Calculated properties

CoNiAl3 in R3m; PBEsol; lattice parameter a: 2.727 Å; unit-cell edge length c: 30.90 Å; density ρ: 4.969 g cm⁻³; nearest-neighbor distance averaged over all atoms: 2.487 Å; distance from cobalt to the closest atom in its first coordination shell: 2.427 Å; longest Co bond length in the first coordination shell: 2.727 Å
fcc nickel; r2SCAN; density of states within about 0.2 eV of the Fermi energy: 1.253 states/eV per atom; mean Fermi speed: 3.511 10⁵ m/s; spin polarization near the Fermi level: -77.15 %; isotropic shear modulus μ (Hill approximation): 109.7 GPa; polycrystalline Young's modulus (Hill): 282.7 GPa; c11: 315.9 GPa [expt.: shear modulus 76 GPa (typical value), Young's modulus 200 GPa (annealed), C11 251 GPa (298 K)]
ZnHgS2 in R3m, (0001) biaxial strain, ε_∥ = +3%, ε_⊥ = 0; Stillinger-Weber (force field); lowest zone-centre optic mode frequency (negative when imaginary): 61.63 1/cm
delafossite cuprous aluminate in R-3m; PET-MAD-S 1.6 (machine-learned potential); mean atomic volume: 9.9 Å³/atom [expt.: volume 10.04 Å³/atom (diffraction)]
Nb2TaPbO6 in Amm2; SCAN; density of states within about 0.2 eV of the Fermi energy: 0.223 states/eV per atom
HfZrPb2O6 in P4mm; r2SCAN; hole conductivity effective mass (directional harmonic mean): 0.590 m₀
GeBi2Te4, 2D sheet, in-plane strain: +1%, biaxial; PBEsol (remark: doubtful); ionization energy: 5.29 eV
ZrPbPBr, sheet; r2SCAN; work function Φ: 4.26 eV